We ran HSE06@PBE on an atomically thin sheet of beta-gallium(II) selenide (3-layer) and found that its VBM depth below vacuum is 5.70 eV. In experiments on GaSe (P-6m2), the ionisation energy is 5.4 eV (ultraviolet photoemission in ultrahigh vacuum).

We ran HSE06@PBE on the (112̄0) surface of rhombohedral NaBiS₂ (sodium bismuth sulfide) (space group R3̄m) (4.0 Å thick layer) and found that its VBM depth below vacuum is 5.38 eV.

When an atomically thin sheet of Mo1 S2 Te2 W1 is calculated with GGA-PBE (remark: doubtful), the VBM depth below vacuum is 5.79 eV.

When an atomically thin sheet of monoclinic S1 Se1 Sn1 (space group C2/m) (layer number N = 1) is calculated with PBEsol+D3(BJ), the VBM depth below vacuum is 6.19 eV.

When the (110) surface of HfZrO4 (space group I41/a) (3.6 Å film) is calculated with HSE06@PBE, the VBM depth below vacuum is 7.26 eV.

We ran r2SCAN+D3(BJ) on a sheet of AlCl3 (space group C2/m) (1 layer) and found that its VBM depth below vacuum is 8.29 eV.

When the (112̄0) surface of rhombohedral BiSb (bismuth antimonide) (space group R3m) (11.1 Å thick layer) is calculated with GGA-PBEsol, the VBM depth below vacuum is 4.40 eV.

When the (110) surface of rock-salt PbTe (space group Fm-3m) (9.1 Å film) is calculated with GGA-PBE, the VBM depth below vacuum is 4.51 eV. When PbTe (Fm-3m) is measured, the ionisation energy is 5 eV (photoemission threshold).

We ran GGA-PBEsol on an atomically thin sheet of α-stannous oxide (space group P4/nmm) (3-layer) and found that its VBM depth below vacuum is 4.36 eV. As measured, SnO (P4/nmm) has an ionisation energy of 4.65 eV (film, p-type, measured in air, photoelectron spectroscopy in air).

When a (110) film of Si2N2O (about 9 Å thick, with As for the outermost N) is calculated with GGA-PBEsol, the VBM depth below vacuum is 5.51 eV.

We ran DFT-LDA on a sheet of InGaS2 (space group R3m) (3 layers) (remark: doubtful) and found that its VBM depth below vacuum is 6.29 eV.

When the (112̄0) surface of trigonal GaAl₂P₃ (gallium aluminum phosphide) (space group P3m1) (7.7 Å thick layer) is calculated with GGA-PBEsol, the VBM depth below vacuum is 5.64 eV.

When the (11-20) surface of Sn2SeTe (space group R-3m) (4.3 Å film) is calculated with GGA-PBE, the VBM depth below vacuum is 4.77 eV.

We ran HSE06@PBE on an atomically thin sheet of tetragonal SnF₄ (tin tetrafluoride) (space group I4/mmm) (layer number N = 1) and found that its VBM depth below vacuum is 12.55 eV.

When the (112̄0) surface of trigonal GaAlSb₂ (gallium aluminum antimonide) (space group P3m1) (11.0 Å thick layer) is calculated with GGA-PBE, the VBM depth below vacuum is 4.83 eV.

When a (110)-oriented zinc-blende magnesia surface (6.4 Å thick layer) is calculated with GGA-PBE, the VBM depth below vacuum is 5.55 eV. When MgO (Fm-3m) is measured, the ionisation energy is 9.1 eV (UPS).